Measurements on WP (Pnma) find a volume of 14.39 Å³/atom (diffraction). With DFT-PBEsol, we obtain for orthorhombic WP a volume per atom of 14.3 A^3/atom.
With r2SCAN+D3(BJ)+SOC, we obtain for the neutral Va<sub>Te</sub> defect (site 2 of 2) in ordered ZnSe<sub>0.25</sub>Te<sub>0.75</sub> (#25) (32-atom cell, from the pure elements) (remark: doubtful: it includes the strain energy of another functional's geometry) an energy of formation of 3.56 eV.
With r2SCAN+SOC, we obtain for the (010) facet of Th<sub>2</sub>Al<sub>2</sub>C<sub>3</sub> (#58) (17.3 Å film) a computed electronic band gap of 0.00 eV.
With optB88-vdW, we obtain for a (11-20) film of Ta4SnC2P (about 8 Å thick (on the ordered crystal's own axes), with Ge for the outermost Sn) a workfunction of 4.49 eV.
With hybrid DFT (HSE06), we obtain for Pd<sub>4</sub>P (#88) a density of states N(E) averaged over approximately E<sub>F</sub> ± 0.2 eV of 0.309 states/eV per atom.
With DFT-PBEsol, we obtain for the (001) surface of NaRuPb2O6 (P21/c) (12.1 Å film) a computed electronic band gap of 0.00 eV.
Calculations on the neutral Va<sub>O</sub> defect (next to 3 Si) in CdGa<sub>2</sub>SiO<sub>6</sub> (#164) (40-atom cell) with hybrid DFT (HSE06) yield a computed largest gap near E<sub>F</sub> of 1.272 eV and a computed energy gap between occupied and unoccupied states of 1.272 eV.
Calculations on CdHg<sub>3</sub>S<sub>2</sub>TeSe (#38) with DFT (r2SCAN) yield a Debye temperature (elastic) of 147.4 K.
With rVV10, we obtain for WMo4S4Se6 (Cm) a m<sub>h</sub>* (harmonic average over directions) of 0.884 m_0, a Hill-averaged shear modulus G<sub>H</sub> of 32.21 GPa, a VRH Young's modulus of 79.88 GPa and a ν<sub>H</sub> of 0.240.
Calculations on the (010) facet of MgAg<sub>2</sub>SiSSe<sub>3</sub> (#8) (12.2 Å film) with DFT (r2SCAN) yield a conduction band minimum below the vacuum level of 4.07 eV.
With MGGAC, we obtain for the (101) facet of CaNi<sub>4</sub>Si<sub>2</sub> (#140) (5.1 Å film) a computed electronic band gap of 0.00 eV.
Calculations on the (10-10) surface of BaCu2Al (P63/mmc) (3.7 Å film) with hybrid DFT (HSE06) (remark: doubtful) yield a density of states N(E) averaged over approximately E<sub>F</sub> ± 0.2 eV of 0.720 states/eV per atom.